Calculated properties

- Hf2NbTi3C6 (C2/m): DFT (r2SCAN) a-axis length 16.41 Å, b-axis lattice constant 3.161 Å, cell length c 5.450 Å, density 8.284 g/cm3, average nearest-neighbor distance 2.210 Å, conventional unit cell angle β 109.3 degrees
- Pb3Si4C3Ge4 (R3m): DFT-PBEsol density of states within about 0.4 eV of the Fermi energy 0.277 states/eV per atom
- TaAl5C4Si2 (P-3m1): PET-OMat-S (machine-learned potential) G_Hill 54.22 GPa, aggregate Young's modulus Y (VRH) 142.2 GPa, elastic stiffness c11 267.9 GPa, elastic stiffness c12 82.62 GPa, elastic stiffness c13 50.84 GPa, elastic stiffness c33 234.7 GPa
- diamond cubic Si (Fd-3m): DFT-PBE theoretical smallest direct gap 2.557 eV; vs measured: smallest direct gap = 3.4 eV (diamond, approximate)
- InBNP (P3m1): DFT (r2SCAN) elastic stiffness c44 52.54 GPa, ν (Hill average) 0.256, speed of sound (longitudinal, polycrystalline) 6.928 km s⁻¹, transverse wave speed c_T in a polycrystalline solid 3.970 km s⁻¹, Debye temperature from elastic constants 546.3 K
- MgAlCH (P4/mmm), uniaxial [110] strain of +1.5%: SevenNet-0 (machine-learned potential) minimum optical phonon frequency ω_min at the Γ point (imaginary modes negative) 175.8 1/cm
- VMn (Pm-3m): WC electronic density of states at the Fermi level N(E_F) 0.284 states/eV per atom, average v_F 5.893 10⁵ m/s, G_Hill 131.1 GPa, aggregate Young's modulus Y (VRH) 338.8 GPa, elastic stiffness c11 541.2 GPa, elastic stiffness c12 136.9 GPa
- La2O3 (P-3m1): DFT (LDA) minimum optical phonon frequency ω_min at the Γ point (imaginary modes negative) 108.1 1/cm, ε_∞ (isotropic average) 4.899; vs measured: electronic permittivity = 4 (from refractive index squared)
- Be3Zn3S4Se2 (Cm), uniaxial [001] strain of +0.5%: GLLB-SC m_h* (harmonic average over directions) 0.460 m_e
- Cs2ScTa2O8 (P4/mmm): DFT-PBE E_f -2.33 eV/atom
- NaIn3 (Pm-3m): DFT-PBEsol (remark: doubtful) average v_F 10.06 10⁵ m/s
- CdMnSe2 (Cm): DFT (r2SCAN) conduction-band effective mass 0.18 m_e
- GaP (R-3m), under biaxial strain of +3.6% in the (0001) plane, other dimensions fixed: DFT-PBEsol (remark: doubtful) ε_∞ (isotropic average) 13.31, long-wavelength index of refraction (isotropic average) 3.648; vs measured: unstrained GaP (F-43m): electronic permittivity = 9.1 (300 K), refractive index = 3.209 (at 775 nm)
- MnFePtNi (P4mm), +3% biaxial strain in the (100) plane: DFT-PBE net spin moment 0.00 μ_B/atom
- SrAgPO4 (Cmcm): MACE-MPA-0+D3(BJ) (machine-learned potential) (remark: without LO-TO splitting) ω_max(Γ) 1009 1/cm
- HfTi2TaSi4 (Pmmm): LAK density of states within about 0.2 eV of the Fermi energy 0.513 states/eV per atom
- Sn2Si3CGe4 (Imm2), +2% biaxial strain in the (001) plane: DFT (r2SCAN) volume per atom 21.9 Å³/atom
- TaNbBi2 (Pc): DFT-PBEsol volume per atom 22.3 Å³/atom
- Zn2NBr, nanosheet: PW91 theoretical energy band gap 0.68 eV
- Ti3CN2 (Immm), biaxially strained by +2.4% in the (010) plane: DFT-PBE theoretical energy band gap 0.00 eV
- Sn3CuO4 (P4mm): PBE+D3(BJ) a-axis length 5.411 Å, cell length c 4.636 Å, density 5.918 g/cm3, average nearest-neighbor distance 2.065 Å, shortest center-to-vertex distance in the Cu coordination polyhedron 1.961 Å, longest Cu–X distance (X = first-shell neighbor) 1.961 Å
- Zr2Nb3C2N3 (R3m): DFT (r2SCAN) theoretical energy band gap 0.00 eV
- TiMoIr4 (F-43m): DFT-PBEsol volume per atom 15.4 Å³/atom
- Sr2ZrNbO6 (P4/mmm), at 16 gigapascals: DFT (r2SCAN) a-axis length 3.989 Å, cell length c 7.994 Å, density 5.945 g/cm3, average nearest-neighbor distance 2.149 Å, shortest center-to-vertex distance in the O coordination polyhedron 1.962 Å, longest O–X distance (X = first-shell neighbor) 2.035 Å